First-principles data

Task: estimate the PBE result for a 2D slab of manganese bismuth telluride MnBi₂Te₄.
Answer: lattice parameter a 4.340 angstrom, mean nearest-neighbour distance 3.003 angstrom and thickness d from the bottommost to the topmost atom 10.89 angstrom

Task: estimate the PET-OMat-S (machine-learned potential) result for H₃NaOTa in P1̄.
Answer: VRH shear modulus G 27.94 GPa and isotropic Young's modulus in the Voigt–Reuss–Hill (VRH) scheme 68.37 GPa

Task: estimate the PBE+D3(BJ) result for the niobium titanium sulfide NbTiS₄ in P3̄m1.
Answer: DOS within ~0.2 eV of E_F 0.406 states/eV per atom

Task: estimate the r2SCAN result for α-AlO₄P.
Answer: electron effective mass 0.51 m₀

Q: What does PBE give for ordered PbS₀.₄Se₀.₆ in R3̄m (+1.5% uniaxial strain along [11-20])?
A: The computed energy gap is 0.38 eV.

Task: estimate the SevenNet-l3i5 (machine-learned potential) result for Li2O3 in C2/m.
Answer: lowest Γ-point phonon frequency excluding acoustic modes (imaginary reported as negative) -215.6 1/cm

Task: estimate the r2SCAN result for the cadmium mercury zinc telluride CdHgZnTe₃ in P3m1 (-3.6% biaxial strain in the (0001) plane).
Answer: energy relative to the unstrained structure 21.74 meV per atom and avg. in-plane stress (+ = tension) -3.019 GPa

Q: What does PET-OMat-S (machine-learned potential) give for the cadmium zinc sulfide CdZn₅S₆ in Cm (+0.8% biaxial strain in the (100) plane)?
A: The volume per atom is 21.3 Å³ per atom.

Q: What does PBEsol give for Ba2ScTaO6 in Pmm2 (-1% biaxial strain in the (010) plane) (remark: doubtful)?
A: The harmonic mean of the directional hole effective masses is 1.617 m₀.

Task: estimate the rigid-ion Morse (force field) result for ordered Sn₀.₅Ge₀.₅O₂ in Pmn2₁ (-2% uniaxial strain along [100]).
Answer: energy relative to the unstrained structure 4.958 meV per atom and uniaxial stress (tension positive) -7.566 GPa

Q: What does HSE06@PBE give for ordered In₀.₅Al₀.₅Sb in R3m (+0.75% biaxial strain in the (0001) plane)?
A: The computed E_g (direct) is 1.016 eV.

Task: estimate the GLLB-SC result for the ruthenium oxide RuO₄ in C2/c (+1.6% uniaxial strain along [001]).
Answer: computed energy gap 3.84 eV

Task: estimate the PET-OMat-S (machine-learned potential) result for intermetallic Ir₂CoAl in P3m1.
Answer: VRH shear modulus G 128.2 GPa, isotropic Young's modulus in the Voigt–Reuss–Hill (VRH) scheme 322.8 GPa, elastic constant C11 416.8 GPa, elastic constant C12 146.6 GPa, elastic constant C13 106.7 GPa and elastic constant C33 458.0 GPa

Task: estimate the PBE result for In4AlAs5 in R3m (on the lattice of In4AlP5).
Answer: computed energy gap 0.36 eV

Task: estimate the PBEsol result for L12 Rh₃Ti.
Answer: lattice parameter a 3.799 angstrom, theoretical density 10.80 g/cm^3 and mean nearest-neighbour distance 2.686 angstrom
In the lab, it shows a = 3.822 Å (Cu3Au type) and a density of 10.51 g/cm³.

Task: estimate the LDA result for HfW2ZrSi4 in Pm (remark: doubtful: it includes the strain energy of another functional's geometry).
Answer: heat of formation -0.46 eV per atom

Task: estimate the PBE result for hexagonal-diamond Ge (+2% uniaxial strain along [11-20]).
Answer: lattice parameter a 4.064 angstrom, c lattice constant 6.674 angstrom, theoretical density 4.995 g/cm^3, mean nearest-neighbour distance 2.492 angstrom, shortest Ge nearest-neighbour distance 2.492 angstrom and longest Ge bond length in the first coordination shell 2.507 angstrom
Measurements on Ge (P63/mmc) find a = 3.986, c = 6.577 Å (nanostructure, synchrotron X-ray diffraction). Measurements on unstrained Ge (α, Fd-3m) find a density of 5.32 g/cm³.

Q: What does rSCAN give for the cobalt nickel silicide CoNiSi in F4̄3m?
A: The DOS within ~0.2 eV of E_F is 1.189 states/eV per atom, the mean Fermi speed is 2.478 10⁵ m/s, the degree of spin polarisation around E_F is -65.02 % and the maximum local spin moment is 1.640 μ_B.

Task: estimate the PBEsol result for ordered PbZr₀.₅Ti₀.₅O₃ in P4mm.
Answer: computed energy gap 1.71 eV

Q: What does HSE06@PBE give for rhombohedral Bi₂Se₃?
A: The computed energy gap is 0.52 eV.
In experiments on it, the band gap is 0.27 eV (tetradymite, 298 K).

Task: estimate the PBE+D3(BJ) result for TiMoS2Se2 in P3m1.
Answer: volume per atom 19.0 Å³ per atom

Task: estimate the MACE-MPA-0 (machine-learned potential) result for intermetallic LiTaRu₂ in Fm3̄m (on the lattice of LiWRu2).
Answer: VRH shear modulus G 88.06 GPa, isotropic Young's modulus in the Voigt–Reuss–Hill (VRH) scheme 232.9 GPa, elastic constant C11 350.3 GPa, elastic constant C12 152.1 GPa, elastic constant C44 81.38 GPa and ν (Hill average) 0.322

Task: estimate the PBE result for alpha-GaN (remark: without LO-TO splitting).
Answer: highest-frequency Γ mode without LO–TO splitting 677 1/cm
Experiment gives GaN (P63mc) a highest zone-centre phonon of 692 cm⁻¹ (300 K, inelastic x-ray scattering).

Q: What does MACE-MPA-0 (machine-learned potential) give for Ba2SnTiO6 in Fm-3m (at 3 GPa)?
A: The VRH shear modulus G is 100.3 GPa, the isotropic Young's modulus in the Voigt–Reuss–Hill (VRH) scheme is 249.3 GPa, the elastic constant C11 is 285.4 GPa, the elastic constant C12 is 98.95 GPa and the elastic constant C44 is 105.4 GPa.

Task: estimate the PET-OMAD-S (machine-learned potential) result for MgSnN2 in R3m (on the lattice of MgGeN2) (remark: without LO-TO splitting).
Answer: highest-frequency Γ mode without LO–TO splitting 769 1/cm

Task: estimate the PBEsol result for the indium aluminum oxide InAlO₃ in R3c (+1.5% uniaxial strain along [1-100]).
Answer: energy relative to the unstrained structure 1.957 meV per atom and uniaxial stress (tension positive) 4.251 GPa

Q: What does PET-MAD-S 1.6 (machine-learned potential) give for ordered HgSe₀.₈Te₀.₂ in I4̄m2?
A: The VRH shear modulus G is 12.51 GPa, the isotropic Young's modulus in the Voigt–Reuss–Hill (VRH) scheme is 34.29 GPa, the elastic constant C11 is 67.47 GPa, the elastic constant C12 is 26.16 GPa, the elastic constant C13 is 39.80 GPa and the elastic constant C33 is 51.26 GPa.

Task: estimate the PBE result for ordered Mg₀.₅Zn₀.₅F₂ in Cmmm.
Answer: VRH shear modulus G 40.92 GPa and isotropic Young's modulus in the Voigt–Reuss–Hill (VRH) scheme 107.5 GPa

Task: estimate the PBE0@PBE result for ordered Cd₀.₂₅Hg₀.₇₅Br₂ in P4̄2m (+2% biaxial strain in the (001) plane).
Answer: computed E_g (direct) 3.282 eV

Task: estimate the PW91 result for CrVO4-type PVO4 in Cmcm (-3.6% uniaxial strain along [100], other dimensions held) (remark: not the ground state).
Answer: maximum local spin moment 1.897 μ_B
Measurements on PVO4 (Cmcm) find an ordered moment of 0.8 μB (for V, at 2 K, by neutron diffraction, on a powder).

Q: What does LDA (VWN) give for intermetallic RuBi₂ in Pnnm?
A: The DOS within ~0.2 eV of E_F is 0.289 states/eV per atom.

Task: estimate the PBEsol result for ordered In₀.₅Ga₀.₅P₀.₇₅As₀.₂₅ in Pmm2 (-1% uniaxial strain along [100]).
Answer: computed E_g (direct) 0.501 eV